First-principles data

Crystal  Symmetry  Case  Functional  Remark  Cell volume per atom [Å^3/atom]  experiment
CuAlW2O8  C2/c  -  PBEsol  -  10  -
CaH12O6Br2  P321  +0.5% uniaxial strain along [0001]  vdW-DF-cx  -  10  unstrained CaH12O6Br2 (P321): volume 11.04 Å³/atom (diffraction)
C6Si5Sn  P3m1  +1.5% biaxial strain in the (10-10) plane  GFN1-xTB (tight binding)  -  12  -
Fe4Co3Ni  Im-3m  -1% uniaxial strain along [111]  PET-OMat-S (machine-learned potential)  -  11  -
Cd3Pd  Pm-3m  -  r2SCAN  -  19  -
ClFe2P  P4mm  -2% uniaxial strain along [110]  rev-vdW-DF2  -  17  -
B1 AgBr  -  -  PBEsol  -  23  volume 24.04 Å³/atom (diffraction)
Li2NiO4Zr  C2/m  -0.8% uniaxial strain along [010]  rigid-ion Morse (force field)  -  10  -
ZrNbN2  R-3m  -  r2SCAN  -  11  -
BaCuO5RuY  P4mm  -0.8% biaxial strain in the (001) plane  PBEsol  -  13  -
Fe4Ni3Pt  C2/m  +0.5% biaxial strain in the (001) plane  EAM (force field)  -  12  -
N2ScY  C2/m  +3% biaxial strain in the (001) plane  PBEsol  -  13  -
smithsonite (CO3Zn)  R-3c  +1.6% biaxial strain in the (0001) plane  MACE-MPA-0 (machine-learned potential)  -  10  unstrained CO3Zn (R-3c): volume 9.39 Å³/atom (diffraction)
BaO6SrTi2  Amm2  -  rigid-ion Morse (force field)  doubtful  12  -
AgNO3  R-3c  -  PBE+D3  doubtful: it relaxed to a cell whose proportions differ from the given one's by over 8%  13  AgNO3 (Pbca): volume 12.97 Å³/atom (diffraction)
Co2Fe3Ni  Cmmm  +3% biaxial strain in the (001) plane  EAM (force field)  doubtful: it relaxed to a cell whose proportions differ from the given one's by over 8%  12  -
Hg4SSeTe2  Cm  -  PBEsol  -  34  -
Mo4Se5S3  Cm  -0.5% uniaxial strain along [010]  PET-MAD-S 1.6+D3(BJ) (machine-learned potential)  -  20  -
CoFeMn  P3m1  +2.4% uniaxial strain along [11-20]  MACE-MPA-0 (machine-learned potential)  -  11  -
LiMgH2  P4/mmm  -  MACE-MPA-0 (machine-learned potential)  -  12  -
CdMgTe2  R-3m  -  LDA  -  26  -
Ir2PtNiSi4  Pm  -2.4% biaxial strain in the (100) plane  PBE  -  14  -
2H-AgGaO2  P63/mmc  -2.4% biaxial strain in the (0001) plane  PET-MAD-S 1.6+D3(BJ) (machine-learned potential)  -  11  unstrained AgGaO2 (Pna21): volume 13.59 Å³/atom (293 K, diffraction)
Be2N4SiSn  I-42m  -  SevenNet-0+D3(BJ) (machine-learned potential)  -  9  -